Simulation summary

Formula	Symmetry	System	Method	Remark	Result	experiment
LaIn6	P4/nbm	-	MACE-MPA-0 (machine-learned potential)	without LO-TO splitting	highest phonon wavenumber at q = 0 (without LO–TO splitting) 169 cm-1	-
Ir4SiGe3	Cm	-	r²SCAN+rVV10	-	average DOS within approximately ±0.2 eV of the Fermi level 0.256 states/eV per atom	-
Bi4O4TeSe	Cmmm	-	MACE-MPA-0 (machine-learned potential)	-	average volume per atom 19.8 Å3/atom	-
CdBi2O6 (cadmium bismuth oxide)	No. 136	-	PBE	-	average volume per atom 14.6 Å3/atom	CdBi2O6 (P321): volume = 13.93 Å³/atom (diffraction)
Sr2SnTiO6 (strontium tin titanium oxide)	No. 225	-	PBEsol	-	calculated band gap 3.18 eV	-
Ti2CS2	No. 139	shear strain of +1.12% between the [110] and [001] directions	r²SCAN+rVV10	-	average nearest-neighbor distance 2.230 Å; shortest S–X distance (X in the first shell) 2.538 Å; largest S–ligand distance in the first coordination shell 2.541 Å	-
Heusler LiAg2Sn	-	-	BLYP	-	average DOS within approximately ±0.2 eV of the Fermi level 0.262 states/eV per atom; average Fermi velocity 10.26 10⁵ m/s; isotropic shear modulus μ (Hill approximation) 14.22 GPa; modulus of elasticity (Hill average) 39.15 GPa; elastic stiffness constant C11 57.60 GPa; elastic stiffness constant C12 50.44 GPa	-
Cs5RbI6 (cesium rubidium iodide)	No. 164	-	SevenNet-0 (machine-learned potential)	-	incompressibility 10 GPa	-